Computed values

| Compound | Symmetry | System | experimental value | Method | Remark | Result |
|---|---|---|---|---|---|---|
| TiPdSi₂ | Pmn2₁, no. 31 | -3% biaxial strain in the (001) plane | - | PBE | - | N(E) within ~0.2 eV of E_F 0.424 states/eV per atom; elastic strain energy 21.83 meV atom⁻¹; average of the two in-plane principal stresses (tension taken as positive) -8.190 GPa |
| GeSSe | - | sheet, on the lattice of HfSSe | - | HSE06 | doubtful | ionisation energy 7.02 eV |
| In₃Ga₂SbN₆ | P3m1, no. 156 | - | - | PET-OMAD-S (machine-learned potential) | - | E_form 0.02 eV per atom |
| MgY₂Te₄ | P6̄m2, no. 187 | +1% biaxial strain in the (0001) plane | - | PBE | - | min. optical phonon freq. at Γ (imag. as negative) 29.73 cm-1 |
| MgCdCu₂O₄ | Pm, no. 6 | - | - | PET-OMat-S (machine-learned potential) | - | mean atomic volume 12.8 Å3/atom |
| CdPbSeTe | R3m, no. 160 | - | - | PET-OMAD-S (machine-learned potential) | - | C11 41.19 GPa; C12 25.62 GPa; C13 20.56 GPa; C33 48.75 GPa; C44 -15.59 GPa |
| SnGe7Si2 | R3m | +2.25% biaxial strain in the (0001) plane | - | PET-OMat-S (machine-learned potential) | - | elastic strain energy 9.809 meV atom⁻¹; average of the two in-plane principal stresses (tension taken as positive) 2.753 GPa |
| ordered Si₀.₅Ge₀.₅O₂ | Cmmm, no. 65 | - | - | PBEsol | - | length of lattice vector a 6.062 Å; lattice constant b 6.129 Å; unit cell dimension c 2.785 Å; calculated density 5.286 g/cm3; average distance from each atom to its closest neighbor 1.809 Å; shortest O nearest-neighbour distance 1.799 Å |
| NaMoO3 | R-3c | +0.5% biaxial strain in the (0001) plane | - | PET-OMat-S (machine-learned potential) | - | mean atomic volume 11.8 Å3/atom |
| ordered Sn₀.₅Si₀.₅O₂ | P2, no. 3 | +1.2% biaxial strain in the (100) plane | - | PBEsol | - | length of lattice vector a 5.704 Å; lattice constant b 5.333 Å; unit cell dimension c 8.499 Å; calculated density 4.107 g/cm3; average distance from each atom to its closest neighbor 1.721 Å; shortest Si nearest-neighbour distance 1.628 Å |
| TiMoN₂ | Cc, no. 9 | +1.5% biaxial strain in the (100) plane, other dimensions held | - | r2SCAN | - | average distance from each atom to its closest neighbor 2.153 Å; shortest N nearest-neighbour distance 2.132 Å; maximum first-shell bond length around nitrogen 2.254 Å |
| Zr₂FeSe₂S₂ | Cm, no. 8 | -0.5% biaxial strain in the (001) plane | - | PBE | - | maximum first-shell bond length around iron 2.460 Å; out-of-plane strain ε_⊥ for the (001) orientation 0.398 % |
| W₂MoSi₆ | C222, no. 21 | +2.4% biaxial strain in the (100) plane | - | r2SCAN | - | mean atomic volume 13.8 Å3/atom |
| MgZnO2 | P3m1 | +0.8% uniaxial strain along [0001] | MgZnO2 (alloy, P63mc): band gap 4.5 eV (film) | LDA | - | calculated lowest direct band-gap energy E_dir 1.927 eV |
| LaLuSi₂O₇ | C2, no. 5 | - | - | revPBE | doubtful | hole eff. mass (directional harmonic avg.) 1.983 m_0 |
| AlB₅N₆ | Cm, no. 8 | at 16 GPa | - | LDA | - | maximum first-shell bond length around nitrogen 1.793 Å; ΔV/V_0 -4.141 % |
| NaBiS₂ | R3̄m, no. 166 | - | NaBiS2 (alloy, Fm-3m): band gap 1.4 eV (nanostructure, optical absorption) | PBEsol | - | calculated energy band gap 1.35 eV |
| Sr₂HfSnO₆ | I4/m, no. 87 | - | - | B3LYP | - | calculated energy band gap 5.90 eV |
| wurtzite AlAs | P63mc | - | AlAs (phase not stated): band gap 2.2 eV (at 0 or 4 K) | GW (G₀W₀@PBE) | - | calculated energy band gap 2.37 eV |
| α-Ga₂O₃ | - | - | Ga2O3 (C2/m): volume 10.44 Å³/atom (273 K, diffraction) | PBEsol | - | mean atomic volume 9.7 Å3/atom |
| ordered WS₁.₂₅Se₀.₇₅ | Pm, no. 6 | -0.5% biaxial strain in the (001) plane | - | HSE06@PBE | - | calculated energy band gap 1.31 eV |
| TiGeO4 | Cmmm | -2% biaxial strain in the (100) plane | - | PET-MAD-S 1.6 (machine-learned potential) | - | elastic strain energy 15.77 meV atom⁻¹; average of the two in-plane principal stresses (tension taken as positive) -13.29 GPa |
| ordered MoSe₀.₂₅Te₁.₇₅ | Pm, no. 6 | -2.4% biaxial strain in the (001) plane, other dimensions held | - | SCAN | doubtful | electron effective mass 0.42 m_0 |
| CoPtB | Fmmm, no. 69 | - | - | r2SCAN | - | net magnetization 0.52 μB per atom |